Simulation summary

## zinc sulphide (P6$_{3}$mc)
r²SCAN results
mean atomic volume: 20 Å3/atom
measured: ZnS (10-layer polytype, P63mc): volume = 19.76 Å³/atom (diffraction)

## Mn$_{2}$WMgB$_{4}$ (Pmmm)
HSE06 results
mean atomic volume: 9 Å3/atom

## CdAgCuGeSe$_{2}$Te$_{2}$ (P1), +2% axial strain in the [010] direction
PBEsol results
mean atomic volume: 27 Å3/atom

## GaCuMg$_{4}$ (I422), P = 2 GPa
WC results
mean atomic volume: 18 Å3/atom

## SnGe$_{4}$S$_{3}$Te$_{2}$ (R3m)
PET-OMAD-S (machine-learned potential) results
mean atomic volume: 23 Å3/atom

## Ag2S3 (R-3m)
HSE06+D3(BJ) results
mean atomic volume: 17 Å3/atom

## C26H8Br2F14N2O4 (P-1), at 1 GPa
LDA results
mean atomic volume: 10 Å3/atom
measured: C26H8Br2F14N2O4 (P-1) at ambient pressure: volume = 11.57 Å³/atom (100 K, diffraction)

## B19 TiPt (Pmma), +4.5% uniaxial strain along [010]
MACE-MPA-0 (machine-learned potential) results
mean atomic volume: 16 Å3/atom
measured: unstrained TiPt (Pm-3m): volume = 16.26 Å³/atom (diffraction)

## Al$_{4}$Au$_{2}$Pd (R-3m)
r²SCAN results
mean atomic volume: 18 Å3/atom

## Zn$_{4}$BeMgS$_{6}$ (Cm), +1% axial strain in the [100] direction
PET-OMat-S (machine-learned potential) results
mean atomic volume: 20 Å3/atom

## Nb$_{2}$TiScSi$_{2}$ (Ima2)
HSE06 results
mean atomic volume: 17 Å3/atom

## Ir$_{3}$U (Pm-3m)
PBEsol results
mean atomic volume: 16 Å3/atom
measured: volume = 16.28 Å³/atom (diffraction)

## MnSTe (F-43m)
PET-OMat-S (machine-learned potential) results
mean atomic volume: 19 Å3/atom

## Ba$_{4}$O$_{2}$TeSe (Amm2)
SG4 results
mean atomic volume: 31 Å3/atom

## Ni$_{10}$Mg$_{2}$As$_{3}$P (C2), +3% biaxial strain parallel to (010)
HSEsol results
mean atomic volume: 13 Å3/atom

## Zn$_{7}$Ir$_{4}$Eu$_{3}$ (Immm)
PBE+U results
mean atomic volume: 20 Å3/atom

## Zr$_{3}$Hf$_{3}$GeSi$_{2}$ (P-62m), +0.5% biaxial strain parallel to (11-20)
PET-OMat-S (machine-learned potential) results
mean atomic volume: 20 Å3/atom

## Mo$_{2}$VHfN$_{2}$ (Amm2)
PBEsol results
mean atomic volume: 12 Å3/atom

## K2NaTa3O9 (P-3m1), -1.6% biaxial strain in the (0001) plane
PBEsol results
mean atomic volume: 12 Å3/atom

## BiNbTi (P4/nmm)
r2SCAN+SOC results
mean atomic volume: 20 Å3/atom

## MoLiPO (Pmma), -2.4% biaxial strain parallel to (100)
r²SCAN results
mean atomic volume: 14 Å3/atom

## PbCo$_{2}$Mn (Fm-3m), -0.75% axial strain in the [001] direction
SevenNet-0 (machine-learned potential) results
mean atomic volume: 14 Å3/atom

## Mo$_{3}$SnS$_{7}$Te (P3m1)
PET-OMat-S+D3(BJ) (machine-learned potential) results
mean atomic volume: 19 Å3/atom

## C$_{18}$H$_{12}$Br$_{4}$ (P-1)
rVV10 results
mean atomic volume: 13 Å3/atom

## SnSi$_{3}$O$_{6}$ (R3), R3 ordering, 50% unlike pairs
rev-vdW-DF2 results
mean atomic volume: 13 Å3/atom

## Sn$_{2}$Mo$_{5}$V (P-4m2)
MACE-MPA-0 (machine-learned potential) results
mean atomic volume: 16 Å3/atom

## Ba$_{3}$GeO (Pm-3m)
PBEsol results
mean atomic volume: 30 Å3/atom

## Zr3Nb3Ir2 (Pmm2)
HSE06 results
mean atomic volume: 18 Å3/atom

## AgTi$_{2}$ (I4/mmm), -0.75% axial strain in the [100] direction
SevenNet-l3i5 (machine-learned potential) results
mean atomic volume: 17 Å3/atom

## MoRu5Si4 (P4/mmm)
MS-B86bl results
mean atomic volume: 13 Å3/atom

## SnGe$_{2}$STe$_{2}$ (P-3m1)
PET-OMat-S (machine-learned potential) results
mean atomic volume: 26 Å3/atom

## Zr3Ni4Ge2Si2 (Immm), +1% biaxial strain in the (010) plane
PET-OMat-S (machine-learned potential) results
mean atomic volume: 15 Å3/atom